We ran DFT (PBE) on the (100) surface of ordered In2S2.5Se0.5 (C2) (19.5 Å film) and found that its surface energy per unit area is 0.32 J/m2.
We ran DFT (PBEsol) on the (100) surface of GeSi5 (I-4m2) (7.7 Å film, hydrogen-capped) and found that its theoretical smallest direct gap is 1.074 eV.
We ran rev-vdW-DF2 on a neutral Hf monovacancy (site 3 of 3) in Hf5ZrN6 (P-6m2) (48-atom cell, from the pure elements) (remark: doubtful: it includes the strain energy of another functional's geometry) and found that its defect formation energy is 4.38 eV.
We ran HSE06@PBE on the (110) surface of AlSb (F-43m) (4.4 Å film) and found that its ionization potential (IP) is 5.46 eV. Measurements on it find an ionisation energy of 5.22 eV ((110) face).